Ga3Ge3S2Sb3Se (P31m, trigonal), +1% uniaxial deformation along [11-20] by HSE06+D3(BJ) → calculated E_g 0.67 eV
S2Zr (R-3m, rhombohedral), under biaxial strain of -1% in the (0001) plane by r²SCAN → calculated E_g 1.20 eV; vs measured: unstrained S2Zr (phase not stated): band gap = 1.68 eV (indirect)
VAu4 (I4/mmm) by HSE03 → calculated E_g 0.00 eV
AuBa2P (R-3m, rhombohedral) by QSGW → calculated E_g 1.65 eV
MoRu2W3 (Cmmm, orthorhombic) by HSE06 → calculated E_g 0.00 eV
NiSi3Sr (Fmm2, orthorhombic) by optB86b-vdW → calculated E_g 0.00 eV
Cs2GeHgSe4 (I-42m, tetragonal), -2.4% uniaxial deformation along [110] by r²SCAN50+SOC → calculated E_g 4.71 eV
GaAlSb2 (Pmm2) by DD-PBE0 → calculated E_g 0.87 eV
NiTi2 (I4/mmm, tetragonal), in the unit cell of Ti2Pd by HSE06 → calculated E_g 0.00 eV
AgCl4In (I-4, tetragonal) by DD-r²SCANH → calculated E_g 5.83 eV
Fr2CdH4 (I4/mmm) by HSE06 → calculated E_g 2.29 eV
Pd2Si2Yb (I4/mmm, tetragonal), in the unit cell of YbNi2Si2 by HSE06 → calculated E_g 0.00 eV; vs measured: unstrained Pd2Si2Yb (ThCr2Si2 type, I4/mmm): band gap = 0 eV (a metal, no gap)
Cd8SeTe7 (P-42m, tetragonal) by HISS → calculated E_g 1.90 eV
FeAsS4 (C2/m) by PBEsol+DMFT (remark: not the ground state) → calculated E_g 0.00 eV
NbFeP (F-43m) by TASK → calculated E_g 0.81 eV
Al3Fe4Si (P4/mmm, tetragonal) by WC → calculated E_g 0.00 eV
O4SbSc (Cmmm, orthorhombic) by HSE06 → calculated E_g 3.41 eV
Al2GaIn3Sb6 (P3m1, trigonal) by r²SCAN (remark: doubtful: the gap is so narrow that the bands may be crossed or inverted) → calculated E_g 0.12 eV
Cs3RbTe2 (P-4m2, tetragonal), in the unit cell of Cs3RbSe2 by WC → calculated E_g 2.00 eV
HfS2 (Pbcn) by HSE06 → calculated E_g 1.62 eV; vs measured: HfS2 (P-3m1): band gap = 1.9 eV
CmNi2 (Fd-3m) by optB86b-vdW (remark: not the ground state) → calculated E_g 0.00 eV
Mg2AgInS4 (I-42m) by TASK → calculated E_g 3.19 eV
MgZn5 (P-6m2, hexagonal) by GGA-PBEsol → calculated E_g 0.00 eV; vs measured: MgZn5 (phase not stated): band gap = 0 eV (metallic, no gap)
Cu4Se4Ti (I-42m, tetragonal), in the unit cell of Cu4TiS4 by HISS+SOC → calculated E_g 2.27 eV; vs measured: Cu4Se4Ti (cubic, sulvanite-related 2x2x2 superstructure, F-43c): band gap = 1.15 eV (film, spectroscopic ellipsometry)